Calculated properties

TM gives a (110) slab of Mg2AuAg (thickness ≈ 9 Å, Cd substituted for the outermost Ag) (remark: doubtful: the k-mesh, or the interpolation on it, may be too coarse) a workfunction of 4.14 eV.

HSE06 gives the (11-20) facet of Mg3La2Zn3 (R3m, #160) (12.5-Å-thick slab) a calculated bandgap energy of 0.00 eV.

HSE06 gives Au3CuIn2Sn6 (P-3m1, #164) a calculated bandgap energy of 0.00 eV.

r²SCAN gives a neutral C interstitial in PdCu (R-3m) (32-atom cell) a maximum displacement of a host atom from its unrelaxed position of 0.105 Å.

r²SCAN+SOC predicts that the (10-10) facet of La2Pd3Zn6 (P-62m, #189) (19.8-Å-thick slab) (remark: doubtful: it includes the strain energy of another functional's geometry) has a surface energy γ of 1.12 J/m^2.

LDA gives Sn_Al in K2H2AlOF5 (Cmcm, #63) (substituted fraction x = 1/4) (remark: doubtful: it relaxed to a cell whose proportions differ from the given one's by over 8%) a net spin magnetization integrated over the cell of 1 Bohr magnetons and a largest atomic spin magnetic moment of 0.371 Bohr magnetons.

optPBE-vdW gives a neutral Se-on-Si antisite (next to 2 Se and 2 Si) in a sheet of Si2Se (24-atom cell) (remark: doubtful) an E_vac − E_VBM of 4.93 eV.

r²SCAN+D3(BJ)-ATM gives the (110) facet of MgY2Au (P4/mmm, #123) (12.9-Å-thick slab) an electronic density of states near the Fermi level (within about 0.2 eV) of 0.874 states/eV per atom.

PBEsol gives Ti substituting for Hf in Hf2Pt9Zn (P4/mmm) (1 in 8) an energy of substitution of 0.79 eV.

rVV10 predicts that neutral Hf_Zr (site 2 of 4) in HfZr4Se7Te3 (P3m1, #156) (supercell size: 45 atoms) has an electronic density of states near the Fermi level (within about 0.4 eV) of 0.257 states/eV per atom.

BEEF-vdW gives the (100) facet of Ni3In (I4/mmm, #139) (5.7-Å-thick slab) (remark: doubtful: it includes the strain energy of another functional's geometry) a surface energy γ of 1.58 J/m^2.

PBEsol predicts that Sr2Nb2O7 (Cmc2_1, #36) has a mean atomic volume of 13.7 Å^3/atom. Measurements on it find a volume of 13.58 Å³/atom (diffraction).

AM05 predicts that neutral Ge_Sr in SrGeSe3 (C2/m, #12) (30-site supercell, all Δμ = 0 relative to the elemental phases) (remark: doubtful: it includes the strain energy of another functional's geometry) has an energy of formation of 3.93 eV.

r²SCAN+rVV10 predicts that a 2D sheet of PbClI (P3m1, #156) (1L) has an average nearest-neighbour interatomic distance of 3.025 Å, an out-of-plane distance between the outermost atoms of 3.370 Å and an a of 4.439 Å.

PBEsol predicts that neutral V_Np in NpOS (P4/nmm, #129) (supercell size: 24 atoms) has a mean outward displacement of first-shell atoms from the defect site of 0.158 Å and a maximum displacement of a host atom from its unrelaxed position of 0.158 Å.

HSE06 gives a (001) slab of HfZrCuSi4 (~7 Å thick, indexed on the ordered crystal's axes, outermost Cu replaced by Zn) an electronic density of states near the Fermi level (within about 0.2 eV) of 0.333 states/eV per atom.

r²SCAN predicts that the (001) facet of Rh3In (Pmmn, #59) (9.5-Å-thick slab) has a workfunction of 4.60 eV.

HISS gives a (001) slab of Rh4Pd (~14 Å slab cut parallel to {110} of the cubic parent structure, with Co occupying the outermost Rh sites) a net spin moment of 1.32 Bohr magnetons per atom.

optB88-vdW predicts that the (001) facet of Ta5Mo2 (C2/m, #12) (7.2-Å-thick slab) has a calculated bandgap energy of 0.00 eV.

PBEsol gives neutral Kr_i in AgHg2InS4 (I-42m, #121) (32-site supercell, all Δμ = 0 relative to the elemental phases) an energy of formation of 2.70 eV.

r²SCAN+SOC predicts that neutral V_Mo (site 1 of 2) in Cr3WMo2C6 (P3m1, #156) (48-site supercell, all Δμ = 0 relative to the elemental phases) (remark: doubtful: it includes the strain energy of another functional's geometry) has an energy of formation of 5.60 eV.

r²SCAN gives neutral V_Zn in FeIr4ZnGa2 (P4/mmm, #123) (supercell size: 32 atoms) an electronic density of states near the Fermi level (within about 0.4 eV) of 0.275 states/eV per atom, a spin polarization near E_F of 16.80 %, a net spin magnetization integrated over the cell of 16.92 Bohr magnetons and a largest atomic spin magnetic moment of 3.409 Bohr magnetons.

r²SCAN+D3(BJ) gives Sb3AsP12 (R3m, #160) (remark: doubtful: it includes the strain energy of another functional's geometry) a ΔH_f of 0.19 eV/atom.

HSE06+D3(BJ) predicts that C_N (site 1 of 2) in CoN2O2I (Pnma, #62) (substituted fraction x = 1/16) (remark: doubtful: it includes the strain energy of another functional's geometry) has an energy of substitution of -3.71 eV.